BaZrN2 (P4/nmm), at 12 GPa; r2SCAN; lattice constant a 4.071 Å; lattice constant c 8.034 Å; density 6.400 g/cm³; mean distance to the nearest neighbour 2.164 Å; shortest distance from N to its first shell of neighbours 1.960 Å; longest distance from N to its first shell of neighbours 2.160 Å; vs lab value: BaZrN2 (P4/nmm) at ambient pressure: a = 4.161, c = 8.392 Å (powder, diffraction)
Mg4VSbAs6 (Cm), on the lattice of Mg4VPAs6; revM11 (remark: doubtful); theoretical band gap 5.27 eV
In2Ag3La (Cmmm); AM05; density of states within about 0.2 eV of the Fermi level 0.434 states/eV per atom
W2AlCuO8 (C2/c); PBEsol; volume 10.4 Å³/atom